compound, symmetry, case, lab value, method, remark, ionization potential [eV]
Si3N4, -, "(0001)-oriented film, ca. 7 Å thick, outermost nitrogen exchanged for phosphorus", -, LDA, -, 6.03
(10-10)-oriented Li3N surface, P6/mmm, t_film = 12.5 Å, -, PBE+D3, -, 2.79
Al5P2As2Sb, Imm2, "(010) surface, 4.0 Å film", -, HSE06, -, 5.39
WSeTe, P-3m1, "free-standing 2D crystal, 4L", -, PBE+D3(BJ), -, 4.07
Sn3S4Se2, Cm, "free-standing 2D crystal, 1 monolayer", -, PBE+D3(BJ), doubtful, 6.10
NiNbO4, P2/c, "(001) surface, 5.0 Å film", -, optB88-vdW, -, 6.73
Sb2Se3, Pnma, "free-standing 2D crystal, 1 monolayer", "Sb2Se3 (orthorhombic, Pbnm setting, Pnma): ionisation energy 5.13 eV ((100) face, XPS valence band edge and secondary electron cut-off)", PBE+D3, -, 5.17
(001)-oriented β-TaNO surface, P21/c, t_film = 10.3 Å, -, LDA, -, 7.25
Zn2SeTe, R3m, "(11-20) surface, 8.4 Å film", -, PBE, -, 5.45
Hf3ZrSe8, P2/m, "sheet, 1 layer", -, rev-vdW-DF2, -, 5.79
Na2HgO2, -, "(110)-oriented film, ca. 7 Å thick, outermost mercury exchanged for lead", -, HSE06, -, 5.14
ZrSn3Se8, -, sheet, -, r2SCAN, -, 6.39
HfS3, -, sheet, -, PBE, -, 5.88
(11-20)-oriented CdZnO2 surface, R3m, t_film = 10.0 Å, -, PBE+D3, -, 5.56
cubic diamond (C), -, "(111) slab, 6.2 Å thick hydrogen-passivated film", -, LDA, -, 4.08
(001)-oriented rock-salt PbTe surface, -, t_film = 16.4 Å, PbTe (Fm-3m): ionisation energy 5 eV (photoemission threshold), r2SCAN+rVV10, -, 4.82